The (0001) facet of RhCu3Ga3 (No. 176) (6.2 Å film) was studied in HSE06 (remark: doubtful), where its density of states N(E) averaged over approximately E_F ± 0.2 eV equals 0.263 states/eV per atom.
Within OFR2, TiCuNi4 (No. 160) is found to have an atomic volume of 11.5 Å^3/atom.
Within HSE06+D3(BJ), the neutral platinum self-interstitial in TiSn2PtS8 (No. 10) (24-atom cell, from the pure elements) (remark: doubtful: it includes the strain energy of another functional's geometry) is found to have a defect formation enthalpy ΔH_f of 0.43 eV.
Pd18Tl2In25 (No. 12) (close pair) was studied in CHGNet 0.3.0 (machine-learned potential), where its E_int of the pair (< 0 for attraction) equals -0.024 eV.
Within HSE06, RuIr4 (No. 87) (remark: doubtful: it includes the strain energy of another functional's geometry) is found to have a ΔH_f of -0.02 eV atom⁻¹.
Within HSE06, a neutral missing thorium atom in RaThN2 (No. 194) (32-atom cell) is found to have a calculated HOMO-LUMO gap of 0.000 eV, a net spin magnetisation per cell of 4 Bohr magnetons and a largest atomic spin magnetic moment of 0.427 Bohr magnetons.
MoCu2Al6 (No. 164) was studied in r2SCAN, where its unit cell dimension a equals 3.954 Å and its c-axis lattice parameter equals 10.94 Å.
Pt substituting for Zr in ZrO2 (Pca21) (1 in 16) was studied in LDA (remark: doubtful: it includes the strain energy of another functional's geometry), where its substitution energy equals 9.98 eV.
MgPb2SSe2 (No. 156) was studied in RS-DDH, where its calculated largest gap near E_F equals 0.703 eV and its calculated HOMO-LUMO gap equals 0.703 eV.
Ge2N2O (No. 8) was studied in r2SCAN+D3(BJ)-ATM, where its calculated largest gap near E_F equals 3.409 eV and its calculated HOMO-LUMO gap equals 3.409 eV.
Within HSE06, a zinc substitutional on nickel in TiNiAg (No. 107) (1 in 9) is found to have a density of states N(E) averaged over approximately E_F ± 0.4 eV of 0.303 states/eV per atom.
Within r2SCAN, copper(II) tantalate (CuTa2O6) (No. 71) is found to have a unit cell dimension a of 7.452 Å, a b-axis lattice constant of 7.548 Å and a c-axis lattice parameter of 7.563 Å.
The (10-10) surface of Ca3AuIn3Ge2 (P-62m) (12.7 Å film) was studied in r2SCAN+SOC, where its WF equals 3.19 eV.
rhombohedral perovskite lanthanum manganese oxide was studied in PBEsol+DMFT, where its calculated band-gap energy equals 0.00 eV. Measurements on LaMnO3 (Pnma) find an optical gap of 1.5 eV (roughly, the onset of absorption, between 10 and 300 K, by reflectance and Kramers–Kronig analysis, on a twinned crystal).
Within HSE06, CaRu2Ga3 (No. 63) (remark: doubtful: it includes the strain energy of another functional's geometry) is found to have a ΔH_f of -0.46 eV atom⁻¹.
Within PBEsol, Sc2Ru3Ni (No. 166) is found to have a calculated band-gap energy of 0.00 eV.
Within PBEsol, a neutral missing silver atom in BaAgO2 (No. 123) (32-atom cell, from the pure elements) is found to have a defect formation enthalpy ΔH_f of 0.83 eV.
A germanium substitutional on aluminum in WZnAl2 (No. 139) (1 in 18) was studied in optPBE-vdW, where its substitution energy equals 0.90 eV.
Within r2SCAN, the (010) facet of InAl3AsSb3 (No. 8) (6.5 Å film) is found to have an ionization energy of 5.19 eV.
A neutral Ni vacancy (7-fold site) in HfNiSi (R-3m) (36-atom cell) was studied in r2SCAN, where its avg. 1NN radial relaxation around the defect (+ outward, − inward) equals -0.098 Å and its largest displacement of a host atom equals 0.292 Å.
The (110) surface of Zr2TiNi (P4mm) (4.4 Å film) was studied in AM05, where its surface energy per unit area equals 1.86 J m⁻².
MnCoFe4Pt2Pd2Ni2 (No. 6) was studied in HSE06, where its calculated band-gap energy equals 0.00 eV.
Within HSE06, the (11-20) facet of NaLuPo2 (No. 166) (6.6 Å film) is found to have a mean NN distance of 3.068 Å, a geometric slab thickness excluding atomic radii of 4.814 Å and a minimum nearest-neighbour distance of 2.958 Å.
Within PBEsol, a titanium substitutional on tungsten in orthorhombic tungstia (No. 60) (1 in 8) (remark: doubtful: the moment doesn't fit the electron count, so bands are partly filled on this k-mesh) is found to have a net spin magnetisation per cell of 1.333 Bohr magnetons and a largest atomic spin magnetic moment of 0.190 Bohr magnetons.